Computed values

## monoclinic Y4SnSbS2 (#10)
WC results
volume: 25 Å³ per atom

## trigonal RbCrVCl6 (#163)
r2SCAN results
volume: 28 Å³ per atom

## CrTiSiC3 (P3m1)
MS-PBEl results
volume: 12 Å³ per atom

## hexagonal TaNiGa (#189), biaxial ε∥ = -2%, (0001) plane
r2SCAN results
volume: 14 Å³ per atom

## tetragonal Ag5Au2 (#139), biaxial ε∥ = +2%, (100) plane
SevenNet-l3i5 (machine-learned potential) results
volume: 18 Å³ per atom

## orthorhombic WAu3 (#59), uniaxial strain ε = -0.75% along [010]
PET-OMat-S (machine-learned potential) results
volume: 17 Å³ per atom

## cubic VMnFeGa (#216), uniaxial strain ε = +3.6% along [111]
r2SCAN results
remark: doubtful
volume: 14 Å³ per atom

## Hg3ZnSe2Te2 (Pmm2)
r2SCAN+SOC results
volume: 30 Å³ per atom

## orthorhombic ScGa3Al2N6 (#21)
r2SCAN results
volume: 12 Å³ per atom

## tetragonal NaSr3Pd (#107)
r2SCAN+SOC results
volume: 44 Å³ per atom

## Hf5WZn2 (I4/mmm)
r2SCAN results
volume: 19 Å³ per atom

## hexagonal Pd5AuSn3 (#193), at 5 GPa
PET-OMAD-S (machine-learned potential) results
volume: 16 Å³ per atom

## MgHgCdSe3 (P3m1)
PET-OMAD-S (machine-learned potential) results
volume: 28 Å³ per atom

## orthorhombic Nb6Ni3Pt (#38), at 8 GPa
PBEsol results
volume: 14 Å³ per atom

## trigonal Ba2In6Cd (#164)
r2SCAN results
volume: 30 Å³ per atom

## C2H7N3O2 (P-1), at 4 GPa
HSE06+D3 results
volume: 7 Å³ per atom
measured: C2H7N3O2 (P-1) at ambient pressure: volume 7.98 Å³/atom (293 K, diffraction)

## trigonal InAlSbAs (#156)
r2SCAN0 results
volume: 28 Å³ per atom

## monoclinic Sc3Sb2Te (#12), Immm atomic arrangement
MACE-MPA-0 (machine-learned potential) results
volume: 26 Å³ per atom

## monoclinic Y2Pt6Al (#12), biaxial ε∥ = +0.75%, (001) plane
PET-OMat-S (machine-learned potential) results
volume: 18 Å³ per atom

## CdHgSSe (P3m1), -0.8% biaxial strain in the (0001) plane
MACE-MPA-0 (machine-learned potential) results
volume: 28 Å³ per atom

## monoclinic Sr2Ca3Ir2 (#12)
r2SCAN results
volume: 29 Å³ per atom

## trigonal Lu9Al3SO2 (#164)
r2SCAN results
volume: 21 Å³ per atom

## tetragonal RbKH2I4 (#97), uniaxial strain ε = +3% along [100]
PBEsol results
volume: 35 Å³ per atom

## tetragonal Fe2PtAlC (#123)
HSE06 results
remark: doubtful
volume: 12 Å³ per atom

## tetragonal Ti3Fe4Sn (#123)
PBEsol results
volume: 13 Å³ per atom

## tetragonal SrCu2Se4 (#88), biaxial ε∥ = +1.2%, (001) plane
r2SCAN results
volume: 25 Å³ per atom

## rhombohedral Ta5Pb2C3 (#166)
PBEsol results
volume: 15 Å³ per atom

## RuNi4Al5 (P4/mmm), -0.75% uniaxial strain along [001]
SevenNet-l3i5 (machine-learned potential) results
volume: 12 Å³ per atom

## tetragonal LiZn2GaO4 (#121)
LDA+U results
volume: 11 Å³ per atom

## monoclinic Ta2Mo4C3 (#12), ordered, space group C2/m, 44% unlike pairs
r2SCAN results
volume: 13 Å³ per atom

## monoclinic ScGaAl2P4 (#12)
r2SCAN results
volume: 17 Å³ per atom

## cubic NbS2 (#205)
r2SCAN+D3(BJ) results
volume: 19 Å³ per atom